Formula	Symmetry	Method	Atomic volume [A^3/atom]	observed
SrTh(PO4)2	P-1, triclinic	r2SCAN meta-GGA	12.5	-
Pd2BeZn	P4/mmm, tetragonal	DFT (PBEsol)	12.3	-
K3SbS4	I-43m	r2SCAN+rVV10	28.0	K3SbS4 (Cmc21): volume 29.12 Å³/atom (diffraction)
LuAuO2	P63/mmc, hexagonal	r2SCAN meta-GGA	15.6	-
NaAgAs2S4	C2	r2SCAN meta-GGA	21.4	-
BeAl3ThO3(BO3)3	R32, rhombohedral	r2SCAN meta-GGA	9.4	-
HfIrSn	F-43m	r2SCAN meta-GGA	21.1	-
LaAu2Tl	Fm-3m, cubic	DFT (PBE)	24.6	-
YBi2O4Cl	P4/mmm	r2SCAN+rVV10	16.4	volume 16.46 Å³/atom (diffraction)
RaRh2Si2	I4/mmm, tetragonal	r2SCAN meta-GGA	21.7	-
CaPtSi3	I4mm	r2SCAN meta-GGA	17.6	-
TiWO4	C2/m, monoclinic	r2SCAN meta-GGA	10.7	-
Li2CoTeO6	R-3, rhombohedral	r2SCAN+U	9.3	-
ZnZrS2Cl2	P-3m1, trigonal	r2SCAN+D4	22.4	-
Sr2CaCl6	P-62m, hexagonal	r2SCAN meta-GGA	24.3	-
CsHg4P3	P4/mmm, tetragonal	r2SCAN meta-GGA	26.8	-
TiRh6Ir3	C2/m, monoclinic	r2SCAN meta-GGA	14.0	-
LiRh6BP3	P-6m2, hexagonal	r2SCAN meta-GGA	13.0	-
KFeF3	Cmmm	r2SCAN+U	14.0	KFeF3 (Pm-3m): volume 13.98 Å³/atom (diffraction)
silver metagermanate	P212121, orthorhombic	r2SCAN meta-GGA	14.3	-
KAg(CN)2	P-31c, trigonal	HSE06 hybrid DFT	24.2	volume 23.02 Å³/atom (diffraction)
BaIn2Mo2O8	R-3m	r2SCAN meta-GGA	20.0	-
cesium tetraperoxotantalate	I-42m, tetragonal	r2SCAN meta-GGA	19.1	-
AgAu	P-6m2, hexagonal	r2SCAN meta-GGA	17.4	-
Rb5Na7Lu4F24	P21, monoclinic	r2SCAN meta-GGA	15.8	-
calcium niobium oxynitride	I4cm, tetragonal	r2SCAN meta-GGA	12.4	-
Pt2SeCl2	I-4m2, tetragonal	r2SCAN meta-GGA	23.1	-
BaAu2S2	I41/amd, tetragonal	r2SCAN+rVV10	26.3	volume 26.10 Å³/atom (293 K, diffraction)
TbTl9	Cmmm, orthorhombic	r2SCAN meta-GGA	28.7	-
Li2RuONCl5	Pmn21, orthorhombic	r2SCAN meta-GGA	19.4	-
LiZn7	Fm-3m, cubic	r2SCAN meta-GGA	14.1	-
ScMo2Zn5C2	R-3m, rhombohedral	r2SCAN+rVV10	13.8	-